Computed values

Compound, Space group, Functional, Average volume per atom [Å³ per atom], experiment
intermetallic Nb3In, P4/mmm, PBEsol, 18, Nb3In (Pm-3n): volume = 18.64 Å³/atom (diffraction)